Computed values

hexagonal BiLi in P63/mmc, hexagonal was studied in DFT (PBEsol), where its mean Fermi velocity equals 6.396 10⁵ m/s and its energy relative to the P4/mmm structure equals 195.2 meV/atom.
Mg6MnAs2 in P-62m was studied in PET-OMat-S (machine-learned potential), where its lowest optical phonon at the zone centre (negative if imaginary) equals 71.20 cm⁻¹.
Within hybrid DFT (HSE06), 4H-ZnS in P63mc is found to have a calculated smallest direct gap of 3.412 eV and a median energy of the optical transitions of 7.733 eV. Experimentally, ZnS (P63mc) has a band gap of 3.85 eV (4H).
Within PET-OMat-S (machine-learned potential), Fe3Al2Ga in P-3m1 (remark: without LO-TO splitting) is found to have a highest zone-center phonon frequency of 355 cm-1.
cubic SiBr4 in I-43m, cubic (under an applied pressure of 0.5 GPa) was studied in PET-MAD-S 1.6+D3(BJ) (machine-learned potential), where its volume equals 35.7 Å³/atom. As measured, SiBr4 (P21/c) at ambient pressure has a volume of 33.91 Å³/atom (147 K, diffraction).
orthorhombic CuPtRhTi in Pmmm, orthorhombic was studied in hybrid DFT (HSE06), where its elastic Debye temperature equals 403.7 K.
trigonal ScAuSe2 in P3m1, trigonal was studied in PBEsol+U (remark: without LO-TO splitting), where its highest zone-center phonon frequency equals 244 cm-1.
orthorhombic Cu2La2O5 in Pbam, orthorhombic was studied in PBEsol+DMFT, where its calculated band gap equals 1.03 eV.
Within MACE-MPA-0 (machine-learned potential), orthorhombic Co6FeMn5 in Cmmm, orthorhombic is found to have a bulk modulus of 178 GPa.
Within DFT (r2SCAN), tetragonal GaNb2 in I4/mmm, tetragonal is found to have a bulk modulus of 168 GPa.
Ca2AlGaN2 in P4mm was studied in SevenNet-0 (machine-learned potential), where its elastic constant C44 equals 27.02 GPa, its Poisson's ratio (Hill average) equals 0.295, its longitudinal speed of sound in a polycrystal equals 5.638 km/s, its transverse speed of sound in a polycrystal equals 3.037 km/s and its elastic Debye temperature equals 401.1 K.
cubic BiSrRaSbO6 in F-43m, cubic was studied in MS-PBEl, where its calculated band gap equals 1.67 eV.
rhombohedral Hg4MgSSe4 in R3m, rhombohedral was studied in PET-OMat-S (machine-learned potential), where its bulk modulus equals 43 GPa.
rhombohedral Mg2Pb2S3Se in R3m, rhombohedral was studied in MACE-MPA-0+D3(BJ) (machine-learned potential), where its lowest optical phonon at the zone centre (negative if imaginary) equals 38.06 cm⁻¹.
tetragonal Ag2CoSc3 in P4/mmm, tetragonal was studied in PET-OMat-S (machine-learned potential), where its elastic constant C44 equals 45.26 GPa, its Poisson's ratio (Hill average) equals 0.334, its longitudinal speed of sound in a polycrystal equals 4.651 km/s, its transverse speed of sound in a polycrystal equals 2.323 km/s and its elastic Debye temperature equals 292.9 K.
Within hybrid DFT (HSE06), cubic perovskite BaSiO3 in Pm-3m, cubic (remark: doubtful) is found to have a hole mass (harmonic mean over directions) of 0.643 m_e.